Simulation summary

crystal & space group & method & remark & result & experimental value \\
\hline
zinc-blende SiGe & - & Tersoff (force field) & - & volume per atom 21.3 A^3/atom & - \\
SrSi2-type BaSi$_{2}$ & - & PBEsol+D3(BJ)-ATM+SOC & without LO-TO splitting & highest Γ-point phonon frequency 394 1/cm & BaSi2 (orthorhombic, Pnma): highest zone-centre phonon = 486 cm⁻¹ (film, Raman microscopy) \\
BaPdZnIn & #160 & GGA-PBEsol & without LO-TO splitting & highest Γ-point phonon frequency 185 1/cm & - \\
MgScPt$_{2}$Ga$_{2}$ & #164 & GGA-PBEsol & - & E$_{f}$ -0.88 eV per atom & - \\